First-principles data

Zr₂TiRh₃ in Immm by GGA-PBEsol → N(E) within ~0.2 eV of E_F 0.499 states/eV per atom
Ti4C3As in R-3m by PET-OMAD-S (machine-learned potential) → bulk elastic modulus 188 GPa
CsLiGeF₆ in P312 by GGA-PBEsol → conduction-band effective mass 0.68 m_0
γ-palladous chloride by LDA → average volume per atom 19.6 A^3/atom [lab value: PdCl2 (Pnnm): volume = 23.33 Å³/atom (diffraction)]
C₁₃H₁₇I₂N₅O₂Pt in P1̄ by LDA → calculated E_g (direct) 1.786 eV
YAgGa in C2/m by r²SCAN → N(E) within ~0.2 eV of E_F 0.441 states/eV per atom
Mg₂PbHg₄Se₇ in R3m, at 1 GPa by HSE06 → length of lattice vector a 4.316 angstrom, cell parameter along the c axis 76.16 angstrom, theoretical density 6.532 g/cm^3, mean nearest-neighbour distance 2.637 angstrom, shortest Pb–X distance (X in the first shell) 2.868 angstrom, first-shell Pb bond distance (max.) 3.113 angstrom
Ti3GeO in Pm-3m by r²SCAN+rVV10 → ΔE_f -1.37 eV per atom